Simulation summary

| compound | symmetry | system | lab value | theory | remark | result |
|---|---|---|---|---|---|---|
| triclinic Hg4S2SeTe | P1 | Cm ordered phase, 54% dissimilar pairs | - | DFT (PBEsol) | - | theoretical energy gap 0.00 eV |
| stannite Ag2ZnSnTe4 | - | -3% strain applied along the [001] axis | - | DFT (PBE) | - | volume per atom 33.4 Å³ per atom |
| monoclinic SnGeC2 | Cm | (001) biaxial strain, ε = +0.5% | - | HSE06@PBE | - | theoretical energy gap 2.75 eV |
| orthorhombic Zr2VRu3Si3 | Amm2 | - | - | rSCAN | - | average DOS within approximately ±0.2 eV of the Fermi level 0.493 states/eV per atom; spin polarization P close to the Fermi level 31.23 %; max. atomic spin moment m_s 1.551 Bohr magnetons |
| HfSi2O6 | C2/c | - | - | MACE-MPA-0 (machine-learned potential) | - | formation energy -3.20 eV/atom |
| tetragonal Fe3Ga | I4/mmm | - | - | DFT-LDA | not the ground state | magnetization M 0.37 μ_B/atom |
| HfTa2MoC4 | R3m | - | - | PET-MAD-S 1.6 (machine-learned potential) | - | volume per atom 11.2 Å³ per atom |
| orthorhombic NaTa3O8 | Pmmn | - | - | r2SCAN meta-GGA | doubtful: it includes the strain energy of another functional's geometry | formation energy -2.99 eV/atom |
| triclinic Na4TeO5 | P-1 | (001) biaxial strain, ε = +3.6% | Na4TeO5 (P-1): a = 5.563, b = 5.714, c = 8.462 Å (on the paper's own axes) | DFT (PBEsol) | - | lattice parameter along the a axis 5.912 Å; lattice parameter b 5.946 Å; lattice parameter c 8.463 Å; theoretical density 3.811 g/cc; average nearest-neighbor distance ⟨d_NN⟩ 2.111 Å; shortest O–neighbor distance in the first coordination shell 1.918 Å |
| D019 Mg3Al | - | - | - | r2SCAN meta-GGA | doubtful | average DOS within approximately ±0.2 eV of the Fermi level 0.462 states/eV per atom |
| L12 Fe3Pt | Pm-3m | - | - | DFT (PBE) | without LO-TO splitting | highest Γ-point phonon frequency 272 cm⁻¹ |
| rhombohedral ScYO3 | R3c | - | - | DFT (PBEsol) | without LO-TO splitting | highest Γ-point phonon frequency 639 cm⁻¹ |
| hexagonal Ti7V | P-6m2 | (0001) biaxial strain, ε = -1% | - | DFT (PBEsol) | - | average DOS within approximately ±0.2 eV of the Fermi level 1.333 states/eV per atom; E_strain 2.540 meV/atom; mean biaxial stress (tension positive) -1.855 GPa |
| hexagonal HfWN2 | P-6 | under biaxial strain of +2.4% in the (0001) plane, other dimensions fixed | - | DFT (PBE) | - | average nearest-neighbor distance ⟨d_NN⟩ 2.133 Å; shortest W–neighbor distance in the first coordination shell 2.047 Å; longest W–X distance (X = first-shell neighbor) 2.189 Å |
| CuAu-ordered InGaP2 | - | - | - | DFT (PBE) | - | formation energy -0.30 eV/atom |
| orthorhombic MgSeO4 | Cmcm | under biaxial strain of +3% in the (001) plane, other dimensions fixed | - | PBEsol+D3(BJ) | - | E_strain 12.41 meV/atom; mean biaxial stress (tension positive) 5.291 GPa |
| trigonal MgZnSSe | P3m1 | under biaxial strain of +3% in the (0001) plane, other dimensions fixed | - | DFT (PBE) | - | lowest ω_opt(Γ) (< 0 if imaginary) 60.00 cm⁻¹ |
| cubic MnNiAlSn | F-43m | - | - | AM05 | - | formation energy 0.14 eV/atom |
| CuAu-ordered Ga2PAs | P-4m2 | +1% biaxial strain in the (100) plane | - | PET-OMAD-S (machine-learned potential) | - | E_strain 1.960 meV/atom; mean biaxial stress (tension positive) 1.463 GPa |
| tetragonal Pb3SnRu2O9 | P4/mmm | - | - | HSE03 | - | magnetization M 0.27 μ_B/atom |
| monoclinic Ru2GeSi | P2_1 | (001) biaxial strain, ε = +1% | - | DFT (PBEsol) | - | E_strain 2.265 meV/atom; mean biaxial stress (tension positive) 2.675 GPa |
| K3TaNb2O9 | P4mm | +3% uniaxial strain along [110], other dimensions held | - | DFT (PBEsol) | - | theoretical lowest direct bandgap 2.121 eV |
| rutile HfO2 | P42/mnm | -0.8% biaxial strain in the (001) plane | unstrained HfO2 (phase not stated): electronic permittivity = 4 (refractive index squared), refractive index = 1.95 (infrared) | DFT (PBEsol) | - | lowest ω_opt(Γ) (< 0 if imaginary) 95.60 cm⁻¹; ⟨ε_∞⟩ 4.736; orientationally averaged refractive index in the long-wavelength limit 2.176; birefringence Δn (n_e − n_o) 0.135 |
| monoclinic HfMn3Fe3Ge6 | P2 | +2% strain applied along the [100] axis | - | PET-OMat-S (machine-learned potential) | - | E_strain 3.718 meV/atom; σ_uniaxial (tensile > 0) 4.295 GPa |
| orthorhombic BiIr2NbS8 | Pmn2_1 | (001) biaxial strain, ε = -1% | - | r2SCAN+D3(BJ) | - | lattice parameter along the a axis 3.535 Å; lattice parameter b 11.93 Å; lattice parameter c 11.58 Å; theoretical density 6.415 g/cc; average nearest-neighbor distance ⟨d_NN⟩ 2.411 Å; shortest S–neighbor distance in the first coordination shell 2.312 Å |
| trigonal Al2NP | P3m1 | at 15 gigapascals | - | DFT-LDA | - | volume change -9.559 % |
| orthorhombic LuGaPb | Imma | - | - | MACE-MPA-0 (machine-learned potential) | - | volume per atom 25.3 Å³ per atom |
| Ge7Si3 | R3m | +1.6% biaxial strain in the (10-10) plane, other dimensions held | - | Tersoff (force field) | - | E_strain 6.895 meV/atom; mean biaxial stress (tension positive) 3.053 GPa |
| rhombohedral Co3NiSi8 | R-3m | (10-10) biaxial strain, ε = -1% | - | DFT (PBE) | - | lattice parameter along the a axis 3.811 Å; lattice parameter c 36.89 Å; theoretical density 4.990 g/cc; average nearest-neighbor distance ⟨d_NN⟩ 2.291 Å; shortest Co–neighbor distance in the first coordination shell 2.266 Å; longest Co–X distance (X = first-shell neighbor) 2.336 Å |
| monoclinic As2P5I3 | Cm | - | - | PBE+D3(BJ) | - | volume per atom 26.0 Å³ per atom |
| tetragonal BaFCl | P4/nmm | (100) biaxial strain, ε = -1% | - | HSE06@PBE | - | theoretical energy gap 6.81 eV |
| MgZn2O3 | P3m1 | -1.2% biaxial strain in the (0001) plane | - | DFT (PBEsol) | - | orientationally averaged effective hole mass (harmonic average) 0.729 m0; E_strain 2.415 meV/atom; mean biaxial stress (tension positive) -2.599 GPa |